First-principles data

crystal & symmetry & case & functional & remark & result & experiment \\
\hline
trigonal Al3PAs2 & P3m1 & +1.5% biaxial strain in the (0001) plane, other dimensions held & SevenNet-l3i5 (machine-learned potential) & - & energy relative to the unstrained structure 5.430 meV atom⁻¹; average of the two in-plane principal stresses (tension taken as positive) 2.479 GPa & - \\
GaAl3N4 & P-43m & -2% biaxial strain in the (001) plane & HSE06@PBE & - & calculated band gap 4.55 eV & GaAl3N4 (alloy, P63mc): band gap = 5.2 eV (film, doped, 295 K, photoluminescence) \\
CdO & F-43m & - & AM05 & - & volume per atom 16.4 A^3/atom & CdO (Fm-3m): volume = 12.95 Å³/atom (diffraction) \\
rhombohedral HfSi3O8 & R3m & - & WC & doubtful: it includes the strain energy of another functional's geometry & ΔE_f -2.82 eV atom⁻¹ & - \\